DFT results

orthorhombic In4B4As3P5 (space group No. 25) was studied in PET-MAD-S 1.6 (machine-learned potential) (remark: without LO-TO splitting), where its ω_max(Γ) equals 648 1/cm. tetragonal Al2Ga2PSb3 (space group No. 115) was studied in DFT-PBEsol (remark: without LO-TO splitting), where its ω_max(Γ) equals 351 1/cm. chalcopyrite AlAgSe2 (space group No. 122) (ε_biax = +3% in the (110) plane, all other strains zero) was studied in DFT-PBE (remark: without LO-TO splitting), where its ω_max(Γ) equals 322 1/cm. Within MACE-MPA-0 (machine-learned potential), trigonal GaBNP (space group No. 156) (remark: without LO-TO splitting) is found to have an ω_max(Γ) of 594 1/cm. Within PET-MAD-S 1.6 (machine-learned potential), trigonal InAgAsCl (space group No. 156) (remark: without LO-TO splitting) is found to have an ω_max(Γ) of 237 1/cm. trigonal AlInN2 (space group No. 156) (+1.5% strain applied along the [0001] axis) was studied in DFT-PBEsol (remark: without LO-TO splitting), where its ω_max(Γ) equals 692 1/cm. Experimentally, Ge (P63/mmc) has a highest zone-centre phonon of 299 cm⁻¹ (4-layer polytype, powder, Raman). hexagonal-diamond Ge (space group P63/mmc) was studied in SCAN (remark: without LO-TO splitting), where its ω_max(Γ) equals 295 1/cm. A 2D sheet of ScTeCl (biaxially strained in plane by +3%) was studied in DFT-PBE (remark: without LO-TO splitting), where its ω_max(Γ) equals 271 1/cm. Measurements on unstrained Cs2TeCl6 (Fm-3m) find a highest zone-centre phonon of 286 cm⁻¹ (powder, Raman). vacancy-ordered double perovskite Cs2TeCl6 (space group No. 225) (ε_biax = +2% in the (001) plane, all other strains zero) was studied in DFT-PBEsol (remark: without LO-TO splitting), where its ω_max(Γ) equals 275 1/cm. CeTi2Ge2Sb (space group P4mm) was studied in MACE-MPA-0 (machine-learned potential) (remark: without LO-TO splitting), where its ω_max(Γ) equals 219 1/cm. Experimentally, unstrained AlSb (F-43m) has a highest zone-centre phonon of 319 cm⁻¹ (infrared reststrahlen reflectivity). Within DFT-PBE, AlSb (space group F-43m) (-1.6% uniaxial strain along [110]) (remark: without LO-TO splitting) is found to have an ω_max(Γ) of 309 1/cm. monoclinic HfZrSr2O6 (space group No. 12) was studied in SevenNet-0 (machine-learned potential) (remark: without LO-TO splitting), where its ω_max(Γ) equals 774 1/cm. orthorhombic Zr2HfPb3O9 (space group No. 65) was studied in SevenNet-l3i5 (machine-learned potential) (remark: without LO-TO splitting), where its ω_max(Γ) equals 757 1/cm. cubic NiNbSi (space group No. 216) was studied in optB88-vdW (remark: without LO-TO splitting), where its ω_max(Γ) equals 291 1/cm. Within MACE-MPA-0 (machine-learned potential), hexagonal close-packed K (remark: without LO-TO splitting) is found to have an ω_max(Γ) of 54 1/cm. Within DFT-r2SCAN, trigonal SnHg2F6 (space group No. 162) (remark: without LO-TO splitting) is found to have an ω_max(Γ) of 328 1/cm. Within DFT-PBE, PbGeMoO6 (space group P312) (remark: without LO-TO splitting) is found to have an ω_max(Γ) of 721 1/cm. Within PET-OMAD-S (machine-learned potential), trigonal ZnSiN2 (space group No. 156) (+1.6% strain applied along the [1-100] axis) (remark: without LO-TO splitting) is found to have an ω_max(Γ) of 996 1/cm. orthorhombic Co7PdSi4 (space group No. 25) was studied in PET-OMat-S (machine-learned potential) (remark: without LO-TO splitting), where its ω_max(Γ) equals 439 1/cm. Experimentally, WS2 (P63/mmc) at ambient pressure has a highest zone-centre phonon of 438.3 cm⁻¹ (powder, 300 K, infrared reflectance). Within PET-OMAD-S+D3(BJ) (machine-learned potential), rhombohedral WS2 (pressurized to 0.5 GPa) (remark: without LO-TO splitting) is found to have an ω_max(Γ) of 435 1/cm. Within SevenNet-l3i5 (machine-learned potential), tetragonal Zr4HfO10 (space group No. 87) (under biaxial strain of +1% in the (100) plane) (remark: without LO-TO splitting) is found to have an ω_max(Γ) of 615 1/cm. Tl2MnCoBr6 (space group P-3m1) was studied in PET-OMat-S (machine-learned potential) (remark: without LO-TO splitting), where its ω_max(Γ) equals 197 1/cm. rocksalt TiN (+1% strain along [001], no Poisson relaxation) was studied in DFT (LDA) (remark: without LO-TO splitting), where its ω_max(Γ) equals 551 1/cm. monoclinic GaEuO3 (space group No. 12) was studied in DFT-PBEsol (remark: without LO-TO splitting), where its ω_max(Γ) equals 624 1/cm.